DFT results

rock salt lanthanum monoselenide (Fm-3m) by r²SCAN => mean density of states in a window of roughly ±0.2 eV centred on E_F 0.565 states/eV per atom, mean magnitude of the group velocity on the Fermi surface 7.256 10⁵ m/s, direction-averaged Drude plasma frequency 5.673 eV, direction-averaged ρλ 11.70 10⁻¹⁶ Ω m²
MgZnO2 (R-3m), -1.5% biaxial strain in the (11-20) plane by PBEsol => mean atomic volume 9 Å3/atom
niningerite (magnesium monosulfide), -1.5% axial strain in the [110] direction by SevenNet-0 (machine-learned potential) => mean atomic volume 18 Å3/atom [measured: unstrained MgS (Fm-3m): volume = 17.61 Å³/atom (diffraction)]
PbFCl-type CaFCl by PBE+D3 => electron band mass 0.64 mₑ
gamma-TiAl (P4/mmm) by revPBE => lowest Γ-point phonon frequency excluding acoustic modes (imaginary reported as negative) 261.0 cm⁻¹
Cu3Pt (Pm-3m), biaxially strained by +1.5% in the (111) plane, cell otherwise fixed by LDA => calculated electronic band gap 0.0 eV [measured: unstrained Cu3Pt (ordered L1_2, Pm-3m): band gap = 0 eV (metallic, no gap)]
ZnSe (zinc monoselenide) by PET-OMat-S (machine-learned potential) => mean atomic volume 24 Å3/atom [measured: volume = 22.55 Å³/atom (diffraction)]
AlB2N2P (P3m1), -1.5% biaxial strain in the (0001) plane by r²SCAN (remark: doubtful: the k-mesh, or the interpolation on it, may be too coarse) => minimum distance from N to its nearest neighbors 1.526 angstrom, first-shell N bond distance (max.) 1.569 angstrom